Calculated properties

| compound | symmetry | theory | remark | result | expt. |
|---|---|---|---|---|---|
| rhombohedral Mo₃Ru₃Co | #160 | PET-OMat-S (machine-learned potential) | - | Voigt–Reuss–Hill shear modulus 92.05 GPa; E_VRH 245.5 GPa; elastic constant C11 391.2 GPa; elastic constant C12 202.0 GPa; elastic constant C13 151.6 GPa; elastic constant C33 423.6 GPa | - |
| HfPtSe4 | C2/m | PET-MAD-S 1.6+D3(BJ) (machine-learned potential) | - | Voigt–Reuss–Hill shear modulus 16.17 GPa; E_VRH 41.37 GPa; isotropic Poisson ratio (VRH) 0.280 | - |
| rhombohedral TaNb₂N₃ | #155 | GGA-PBE | - | Voigt–Reuss–Hill shear modulus 222.3 GPa; E_VRH 541.9 GPa; mixing enthalpy with respect to P6̄m2 TaN and P6̄m2 NbN -3.007 meV atom⁻¹ | - |
| trigonal HfZrN₂ | #164 | SevenNet-0 (machine-learned potential) | - | Voigt–Reuss–Hill shear modulus 96.38 GPa; E_VRH 258.4 GPa; elastic constant C11 393.1 GPa; elastic constant C12 198.4 GPa; elastic constant C13 221.0 GPa; elastic constant C33 361.9 GPa | - |
| L12 FeCu₃ | - | EAM (force field) | not the ground state | Voigt–Reuss–Hill shear modulus 40.47 GPa; E_VRH 110.0 GPa; highest Gamma-point phonon wavenumber of the calculated cell 273.2 cm-1; ΔE_mix vs. Fm3̄m Cu and Fm3̄m Fe 7.073 meV atom⁻¹; isotropic Poisson ratio (VRH) 0.359 | - |
| orthorhombic Sr₄MgZnN₄ | #65 | SevenNet-l3i5 (machine-learned potential) | - | Voigt–Reuss–Hill shear modulus 29.64 GPa; E_VRH 75.98 GPa; highest Gamma-point phonon wavenumber of the calculated cell 723.2 cm-1; mixing enthalpy with respect to I4/mmm Sr₂ZnN₂ and I4/mmm Sr₂MgN₂ 6.972 meV atom⁻¹; isotropic Poisson ratio (VRH) 0.282; longitudinal sound velocity vl (polycrystalline) 4.861 km/s | - |
| chalcopyrite zinc silicon phosphide | #122 | GGA-PBE | - | Voigt–Reuss–Hill shear modulus 55.16 GPa; E_VRH 137.3 GPa; elastic constant C11 141.9 GPa; elastic constant C12 64.09 GPa; elastic constant C13 64.66 GPa; elastic constant C33 136.5 GPa | - |
| orthorhombic Sb₂Te₃ (antimony telluride) | #62 | PET-OMat-S+D3(BJ) (machine-learned potential) | - | Voigt–Reuss–Hill shear modulus 9.99 GPa; E_VRH 26.80 GPa; isotropic Poisson ratio (VRH) 0.341 | Sb2Te3 (R-3m): shear modulus 18 GPa (polycrystal, 300 K, resonant ultrasound), Young's modulus 45 GPa (polycrystal, 300 K, resonant ultrasound) |
| monoclinic MgInAl₁₀ | #12 | MACE-MPA-0 (machine-learned potential) | - | Voigt–Reuss–Hill shear modulus 21.22 GPa; E_VRH 57.94 GPa; highest Gamma-point phonon wavenumber of the calculated cell 274.6 cm-1; mixing enthalpy with respect to C2/m InAl₅ and C2/m MgAl₅ -2.061 meV atom⁻¹; isotropic Poisson ratio (VRH) 0.365; longitudinal sound velocity vl (polycrystalline) 5.592 km/s | - |
| TaW2Mo3 | Cmm2 | EAM (force field) | - | Voigt–Reuss–Hill shear modulus 122.0 GPa; E_VRH 317.6 GPa | - |
| orthorhombic Mn₂FeSn | #40 | MACE-MPA-0 (machine-learned potential) | - | Voigt–Reuss–Hill shear modulus 47.04 GPa; E_VRH 118.3 GPa | - |
| tetragonal Cs₃RbCl₂Br₂ | #139 | PBE+D3 | - | Voigt–Reuss–Hill shear modulus 5.44 GPa; E_VRH 13.95 GPa; highest Gamma-point phonon wavenumber of the calculated cell 91.44 cm-1; mixing enthalpy with respect to P4/mmm Cs₂ClBr and P4/mmm Rb₂ClBr 3.636 meV atom⁻¹; isotropic Poisson ratio (VRH) 0.281; longitudinal sound velocity vl (polycrystalline) 2.382 km/s | - |
| orthorhombic GaB₃Sb₂P₂ | #35 | MACE-MPA-0 (machine-learned potential) | doubtful: it relaxed to a cell whose proportions differ from the given one's by over 8% | Voigt–Reuss–Hill shear modulus 37.10 GPa; E_VRH 99.41 GPa; highest Gamma-point phonon wavenumber of the calculated cell 469.5 cm-1; mixing enthalpy with respect to P4̄3m GaB₃P₄ and P4̄3m GaB₃Sb₄ 46.40 meV atom⁻¹; isotropic Poisson ratio (VRH) 0.340; empirically estimated Vickers hardness 5.602 GPa | - |
| monoclinic MnFeAlGaF₁₀ | #8 | SevenNet-l3i5 (machine-learned potential) | - | Voigt–Reuss–Hill shear modulus 37.94 GPa; E_VRH 98.98 GPa; highest Gamma-point phonon wavenumber of the calculated cell 642.0 cm-1; mixing enthalpy with respect to C2/m MnFeGa₂F₁₀ and C2/m MnFeAl₂F₁₀ 3.724 meV atom⁻¹ | - |
| rhombohedral BiSbSe₃ | #160 | SevenNet-l3i5+D3(BJ) (machine-learned potential) | - | Voigt–Reuss–Hill shear modulus 17.72 GPa; E_VRH 46.13 GPa; elastic constant C11 73.66 GPa; elastic constant C12 30.27 GPa; elastic constant C13 28.51 GPa; elastic constant C33 41.76 GPa | - |
| tetragonal In₂PAs | #115 | GFN1-xTB (tight binding) | - | Voigt–Reuss–Hill shear modulus 18.97 GPa; E_VRH 51.50 GPa; elastic constant C11 90.68 GPa; elastic constant C12 38.82 GPa; elastic constant C13 51.20 GPa; elastic constant C33 77.07 GPa | - |